Simulation summary

Task: estimate the DFT (r2SCAN) result for Co2HfGe (cobalt hafnium germanide) (space group Pnma, no. 62).
Answer: volume 14 Å³/atom

As measured, MgPo (NiAs type, P63/mmc) has a density of 6.7 g/cm³ (calculated from lattice parameters).
Q: What does r²SCAN+rVV10 give for magnesium polonide (space group Fm-3m, no. 225)?
A: The density is 6.81 g/cm³, the energy above competing phases is 34 meV/atom and the cohesive energy is 2.83 eV/atom.

Q: What does r²SCAN+U give for Fe2IrO6 (space group P-31m)?
A: The volume is 10 Å³/atom.

Task: estimate the r²SCAN+rVV10 result for a (102)-oriented surface of Na4CdO3 (sodium cadmium oxide) (space group I-4m2, no. 119) (remark: may be polar).
Answer: surface energy 0.6 J/m2

Q: What does DFT (r2SCAN) give for manganese distannide (space group I4/mcm, no. 140)?
A: The calculated band gap is 0.0 eV.

Q: What does r²SCAN+rVV10 give for In2SnO5 (space group P63/mmc)?
A: The density is 6.95 g/cm³, the energy above competing phases is 254 meV/atom and the cohesive energy is 4.55 eV/atom.

Q: What does r²SCAN+rVV10 give for Ca3IrO5 (calcium iridium oxide) (space group Pnnm, no. 58)?
A: The energy of formation is -2.5 eV/atom.

Q: What does DFT (r2SCAN) give for NaMoSi2O6 (space group P-1)?
A: The largest atomic moment is 1.24 μB, the magnetisation is 0.00 T and the lead of parallel spins over the best other order is -168 meV per magnetic atom.

Q: What does hybrid DFT (HSE06) give for TlPbOI (space group C2/m, no. 12)?
A: The calculated band gap is 2.9 eV.

Q: What does the RPA on a reaction (on r²SCAN's orbitals) give for lithium aluminum hydride (space group P21/c, no. 14) (reaction: emptying_H2)?
A: The mean energy to give off all its H2 by the RPA is 0.50 eV per molecule.

Q: What does DFT (r2SCAN) give for a (001)-oriented surface of ScV2Pd4Sb4 (scandium vanadium palladium antimonide) (space group I-42m, no. 121)?
A: The surface energy is 1.1 J/m2.

Measurements on WSe2 (P63/mmc) find a cohesive energy of 5.13 eV per atom (heats of formation). Measurements on WSe2 (hexagonal, P63/mmc) find a density of 9 g/cm³.
Task: estimate the r²SCAN+rVV10 result for Td-tungsten diselenide (spin-restricted).
Answer: density 8.87 g/cm³, cohesive energy 5.12 eV/atom and states at Fermi level 0.08 per eV per atom

Task: estimate the DFT (r2SCAN) result for YMgCo2 intermetallic (space group Pmma, no. 51).
Answer: volume 18 Å³/atom

Q: What does DFT (r2SCAN) give for Mn5GaN2 (manganese gallium nitride) (space group Cmcm, no. 63)?
A: The bulk modulus is 110 GPa.

In experiments on CeVO4 (zircon, I41/amd), the bulk modulus is 125 GPa (powder, 300 K, high-pressure synchrotron XRD).
Task: estimate the DFT (r2SCAN) result for cerium vanadate (space group C2/m, no. 12).
Answer: bulk modulus 38 GPa

Task: estimate the DFT (r2SCAN) result for Hf2GeN4 (space group R-3, no. 148).
Answer: calculated least direct gap 2.96 eV